First-principles data

stishovite (SiO2), at 6 GPa by rigid-ion Morse (force field) → volume 8 Å³/atom [lab value: SiO2 (P42/mnm) at ambient pressure: volume 7.75 Å³/atom (diffraction)]
Ti3C2Ge (P63/mmc), +0.75% biaxial strain in the (0001) plane by MACE-MPA-0 (machine-learned potential) → volume 12 Å³/atom
Mg2CuGeO4 (No. 8), +1.5% uniaxial deformation along [001] by rev-vdW-DF2 → volume 10 Å³/atom
LaCu2Sn2 intermetallic (No. 129), +4.5% uniaxial deformation along [001] by r2SCAN → volume 22 Å³/atom [lab value: unstrained LaCu2Sn2 (P4/nmm): volume 20.94 Å³/atom (diffraction)]
Si2GeSn (Cm), -3.6% uniaxial strain along [100] by GFN1-xTB (tight binding) → volume 24 Å³/atom
hexagonal Na3Sb (P63/mmc) by PBEsol → volume 29 Å³/atom [lab value: volume 29.48 Å³/atom (diffraction)]
sodium aluminum telluride NaAlTe2 (No. 140), -1.5% isotropic strain within the (001) plane by PET-OMAD-S (machine-learned potential) → volume 27 Å³/atom
ZnSnN2 (P3m1) by PBE → volume 14 Å³/atom
orthorhombic NiGe (No. 62), -3% isotropic strain within the (010) plane by MACE-MPA-0 (machine-learned potential) → volume 14 Å³/atom [lab value: unstrained NiGe (Pnma): volume 13.40 Å³/atom (diffraction)]
Na2Ag2SeTe (P4mm) by LDA → volume 22 Å³/atom
Fe6PtPd intermetallic (No. 123) by PET-OMat-S (machine-learned potential) → volume 13 Å³/atom
Au3CuSn4 intermetallic (No. 10), -3% uniaxial deformation along [001] by r2SCAN → volume 22 Å³/atom
SiSn (No. 221) by PET-OMAD-S (machine-learned potential) → volume 20 Å³/atom
SnSi3 (R3m) by LDA → volume 23 Å³/atom
niobium selenide NbSe2 (No. 194) by GFN1-xTB (tight binding) → volume 17 Å³/atom [lab value: volume 21.44 Å³/atom (diffraction)]
tin lead germanide SnPb4Ge5 (No. 82) by rSCAN → volume 32 Å³/atom